Calculated properties

Sc2SnC MAX phase
functional: r²SCAN
calculated density: 5.02 g/cm3
ΔE vs. competing phases: -39 meV/atom
cohesion energy: 5.50 eV per atom
N(E_F): 0.43 per eV per atom

rhombohedral Cd3 Cl8 Mg1 in R-3m
functional: r²SCAN
volume: 25.5 Å³ per atom

cation-first InP/SiGe6Sn interface with SiGe6Sn under +1% strain
functional: PBEsol
absolute strain in the barrier layer: 1.15 %

HfO2: monoclinic HfO2 with 1 Si and 2 H added, and 1 Hf and 1 O removed, in charge state −2, structure 7dcc91
functional: PBEsol
energy relative to the initial configuration: -0.85 eV

rhombohedral Ca2 Li2 O3 in R-3m
functional: r²SCAN
volume: 11.4 Å³ per atom

NH4Ge3O4(BO4) in P-1
functional: r²SCAN
calculated electronic band gap: 4.05 eV

Si: the Si(001) surface with 1 B, 1 Cl and 4 H added, structure 96839f
functional: r²SCAN
energy relative to the initial configuration: -4.76 eV

Zr5Ga4 in P63/mcm, compare: mixture
functional: BEEF-vdW
BEEF-vdW formation energy: -0.536 eV per atom
Bayesian error estimate for the energy of formation (BEEF-vdW): 0.085 eV per atom
spread in the energy relative to the mixture of competing phases: 23 meV/atom
ensemble probability of stability against decomposition into its competing phases: 19 %

triclinic Mo2 O11 V2 in P-1
functional: r2SCAN+rVV10
calculated electronic band gap: 1.63 eV

hexagonal Li1 Sb2 Te3 Th4 in P63/mmc, (0001) facet, another termination
functional: r2SCAN+rVV10
surface energy γ: 0.46 J/m^2

tetragonal Ba1 Os1 Si1 in P4/nmm
functional: PBE
magnetic moment per atom: 0.00 Bohr magnetons per atom

LiSr2Cu3Se4 in Pmc21
functional: r2SCAN+rVV10
magnetic moment per atom: 0.00 Bohr magnetons per atom

tetragonal tantalum monophosphide in I41md, (112) facet
functional: r2SCAN+rVV10
surface energy γ: 2.68 J/m^2

tetragonal Ga1 Nb1 O6 Sr2 in I4/m
functional: r²SCAN
magnetic moment per atom: 0.00 Bohr magnetons per atom

SrPt2 in P6/mmm
functional: PBE
calculated density: 10.94 g/cm3
ΔE vs. competing phases: 90 meV/atom
cohesion energy: 4.99 eV per atom
N(E_F): 0.27 per eV per atom
lab value: SrPt2 (Cu2Mg type (C15), Fd-3m): density 13.65 g/cm³

BaAuSb in P63/mmc
functional: r2SCAN+rVV10
volume: 30.7 Å³ per atom
lab value: volume 30.26 Å³/atom (293 K, diffraction)

cubic Lu1 Ru1 in Pm-3m
functional: r2SCAN+rVV10
magnetic moment per atom: 0.00 Bohr magnetons per atom

wurtzite lanthanum mononitride
functional: r²SCAN
volume: 21.9 Å³ per atom
lab value: LaN (Fm-3m): volume 18.62 Å³/atom (diffraction)

ZnTe:Li (N_Li = 10^20.3 cm⁻³, T_growth = 1000 °C, anion share = 0.25)
functional: r2SCAN
log₁₀ of the free-hole density n_h in cm⁻³: 19.53
log10 concentration at the solubility limit (at./cm³): 20.57
thermodynamic supersaturation: -0.0461 eV

trigonal La1 Se1 Te1 Tl1 in P3m1
functional: r²SCAN
calculated density: 6.36 g/cm3
ΔE vs. competing phases: 50 meV/atom
cohesion energy: 4.17 eV per atom

PbFCl-type CaBrF in P4/nmm
functional: r²SCAN
magnetic moment per atom: 0.00 Bohr magnetons per atom

tetragonal Co4 Hf1 Si4 Sr2 in I4/mmm
functional: r²SCAN
magnetic moment per atom: 0.00 Bohr magnetons per atom

Nb2MoO6(SeO3)(SeO4) in C2
functional: HSE06+D3
calculated electronic band gap: 4.10 eV

SbAsO4 in P21/m
functional: r²SCAN
heat of formation: -1.36 eV per atom

rutile zinc(II) fluoride
functional: r²SCAN
volume: 11.5 Å³ per atom
lab value: volume 11.55 Å³/atom (diffraction)

tetragonal P1 Se1 Zr1 in I4/mmm
functional: r2SCAN+rVV10
magnetic moment per atom: 0.00 Bohr magnetons per atom

ScAlCO in R-3m
functional: r²SCAN
calculated density: 3.58 g/cm3
ΔE vs. competing phases: 15 meV/atom
cohesion energy: 6.43 eV per atom

tetragonal Ba1 F4 Sr1 in P4/nmm
functional: r²SCAN
clamped-ion permittivity ε_∞ computed with the r2SCAN functional: 2.24

CsCl-type HfPt, (211) facet
functional: r²SCAN
remark: perhaps lowered by a distortion
surface energy γ: 1.37 J/m^2

Ba2PdAu in Fm-3m, pair: Au Pd
functional: PET-MAD, in a cluster expansion on structures that the potential relaxed and DFT didn't
order–disorder transition temperature from an MLIP-based cluster expansion: 120 K
temperature of complete disorder from a cluster expansion fitted to a machine-learned potential: 120 K
proportion of antisites at 1000 K predicted by a cluster expansion of machine learning interatomic potential energies: 50 %
energy of ordering from the cluster expansion of a machine-learned force field: 3 meV/atom

orthorhombic Ag1 Ba2 Pt1 in Pmmn
functional: r²SCAN
magnetic moment per atom: 0.00 Bohr magnetons per atom

monoclinic niobium oxide trichloride in C2/c
functional: r2SCAN+rVV10
calculated density: 2.91 g/cm3
ΔE vs. competing phases: 46 meV/atom
cohesion energy: 4.64 eV per atom
lab value: NbOCl3 (P42/mnm): density 3.05 g/cm³